{"compound": "Zn2Ga3RhO8", "space_group": "R-3m", "system": "carriers: electrons", "method": "PBEsol, with HSE06's band energies", "acoustic-phonon resistivity share ρac/ρ for electrons (nearest 5%) [%]": 0.00, "electron density-of-states effective mass (HSE06) [m₀]": 0.30}
{"compound": "Zr5C3As2", "space_group": "R-3m", "method": "r2SCAN", "formation enthalpy [eV/atom]": -1.12}
{"compound": "Sr4Ti3Nb2O15", "space_group": "R-3m", "method": "r²SCAN with the gap of HSE06, with independent particles", "Im(ñ) of the film at 633 nm": 0.00, "index of refraction of the film at 633 nm": 2.31}
{"compound": "AgCuO2", "space_group": "P63/mmc", "method": "r²SCAN+U", "largest atom-resolved magnetic moment [μ_B]": 0.96, "μ_0M_s [T]": 0.00, "lowest energy among non-FM spin configurations, referenced to FM [meV per magnetic atom]": -9}
{"compound": "Ta3SeS8", "space_group": "P21/m", "method": "r2SCAN", "lowest plasma energy ħω_p over all polarisations [eV]": 0.53, "ratio of the second-largest to the largest principal plasma energy": 0.24, "flat-surface absorptance averaged over the solar spectrum [%]": 66, "localized surface plasmon resonance quality factor −ε1/ε2 at 1064 nm": 0.00, "optical reflectivity at a wavelength of 1064 nm [%]": 29, "variation of reflectance R with polarisation at 1064 nm [points]": 13}
{"compound": "Li2O2", "space_group": "P-62m", "method": "r2SCAN", "volume [Å³ per atom]": 8.1, "observed": "Li2O2 (P63/mmc): volume = 8.37 Å³/atom (diffraction)"}
{"compound": "MgNi(BO3)2", "space_group": "R-3", "system": "(2-1-16)-oriented surface, without spin polarization", "method": "r²SCAN+U", "E_surf [J m-2]": 1.47}
{"compound": "BaAgScTe3", "space_group": "Pnma", "system": "temperature: 600, bands: hse06, carriers: electrons, doping: 19", "method": "phonons at Γ and the response to a field (r²SCAN)", "static relative permittivity supplied to AMSET": 17.3, "effective polar optical phonon energy ħω_po [meV]": 19}
{"compound": "K3V4O10(BO3)", "space_group": "P3", "method": "HSEsol", "net magnetic moment μ [μ_B/atom]": 0.00}
{"compound": "Ca3(PO4)2", "space_group": "R-3m", "system": "(0001)-oriented surface", "method": "r2SCAN", "E_surf [J m-2]": 0.75}
{"compound": "Pd3Se4", "space_group": "Fd-3m", "system": "(111)-oriented surface", "method": "r²SCAN+rVV10", "work function Φ [eV]": 5.03}
{"compound": "Cs2TiSnW2O8(AsO4)2", "space_group": "Pm", "method": "DD-r²SCANH with spin-orbit coupling", "calculated E_gap [eV]": 6.37}